PBEsol+D3(BJ) run on CaLi2 (I41/amd), Ba on the Ca site (BaCa), 1 in 8 finished: density of states within about 0.4 eV of the Fermi level = 0.772 states/eV per atom
DFT-PBE run on Sc2Hf5ZrN2 (Amm2) finished: volume = 19 Å³/atom
PET-MAD-S 1.6+D3(BJ) (machine-learned potential) run on Mg2AsI (11-20) (R3m), 6.6 Å film (remark: doubtful: the cell's symmetry or starting geometry may have kept it from a lower structure) finished: surface energy = 0.5 J/m2
DFT-PBE run on WO3 (Pm-3m) finished: volume = 14 Å³/atom; vs expt.: WO3 (P21/c): volume 13.24 Å³/atom (diffraction)
optB88-vdW run on HfZr3C2N2 (Cmmm) finished: volume = 12 Å³/atom
optB88-vdW run on TaWMo2Se8 (Pmm2), neutral missing Se atom (VSe) (next to 2 Mo and 1 Ta), 24-atom cell, from the pure elements (remark: doubtful: it includes the strain energy of another functional's geometry) finished: formation energy = 2.4 eV
DFT (LDA) run on LiMnPO4 (100) (I-4), 9.7 Å film (remark: doubtful: it includes the strain energy of another functional's geometry) finished: surface energy = 0.8 J/m2
PBE+D3 run on monoclinic GaAlO3 (100) (C2/m), 11.7 Å film finished: computed smallest direct gap = 3.150 eV; vs expt.: GaAlO3 (alloy, R-3c): band gap 6.45 eV (film, XPS energy-loss onset)
DFT-PBEsol run on ZrCuSn2 (P4/nmm) finished: density of states within about 0.2 eV of the Fermi level = 0.486 states/eV per atom, shear modulus (Hill average) = 49.72 GPa, Young's modulus (Hill average) = 128.8 GPa, elastic constant C11 = 165.2 GPa, elastic constant C12 = 80.55 GPa, elastic constant C13 = 77.25 GPa
vdW-DF-cx run on NiO (Fm-3m), (001) surface, 8.4 Å film (remark: not the ground state; doubtful: it includes the strain energy of another functional's geometry) finished: surface energy = 1.3 J/m2
RPBE run on Ga4TeSe2S (P3m1), neutral Ga-on-S antisite defect (GaS), 32-atom cell, from the pure elements (remark: doubtful: it includes the strain energy of another functional's geometry) finished: formation energy = 2.6 eV
PET-OMat-S (machine-learned potential) run on CoCu (100) (C2/m), 8.1 Å film finished: surface energy = 1.8 J/m2
PET-OMat-S+D3(BJ) (machine-learned potential) run on WMoTe4 (Cm) finished: shear modulus (Hill average) = 33.83 GPa, Young's modulus (Hill average) = 82.82 GPa, Poisson's ratio (Hill average) = 0.224
DFT-PBE run on bcc Fe (001), 18.4 Å film finished: net magnetic moment = 2.4 μB/atom
DFT-PBEsol run on PdAu (R-3m), (11-20) surface, 8.5 Å film finished: surface energy = 1.7 J/m2
rev-vdW-DF2 run on FeI2 (P-3m1), neutral Fe interstitial, 24-atom cell, I-rich finished: formation energy = 2.5 eV
Stillinger-Weber (force field) run on Cd3HgTe4 (P-43m) finished: elastic Debye temperature = 174.5 K
DFT (r2SCAN) run on In4GaAs5 (Imm2), Sn on the As site (SnAs) (next to 4 In), 20% Sn finished: lattice constant a = 4.166 Å, lattice constant b = 21.86 Å, lattice constant c = 6.242 Å, mean distance from the doped site to its 4 nearest neighbours = 2.842 Å, change in volume per atom = 4.163 %
DFT-PBEsol run on Sc4InAl2GaN8 (P2/m) finished: hole mass (harmonic mean over directions) = 0.278 m_e, shear modulus (Hill average) = 150.0 GPa, Young's modulus (Hill average) = 364.1 GPa, highest zone-centre vibration of the computed cell = 707.9 cm⁻¹
SevenNet-l3i5 (machine-learned potential) run on HfZrN2 (P4/nmm), Cl substituting for N (next to 5 Hf and 1 Zr), 1 in 16 finished: substitution energy = 3.2 eV
DFT (LDA) run on Ca2Pb3Sn3 (P-4m2) (remark: doubtful) finished: density of states within about 0.4 eV of the Fermi level = 0.474 states/eV per atom
DFT-PBEsol run on YSc2N3 (010) (Immm), 9.4 Å film finished: electron affinity = 3.3 eV
WC run on InAlO3 (R32) finished: mean electron effective mass = 0.26 m_e
DFT-PBEsol run on C15 CaAl2, Ge on the Al site (GeAl), 1 in 16 finished: density of states within about 0.4 eV of the Fermi level = 0.481 states/eV per atom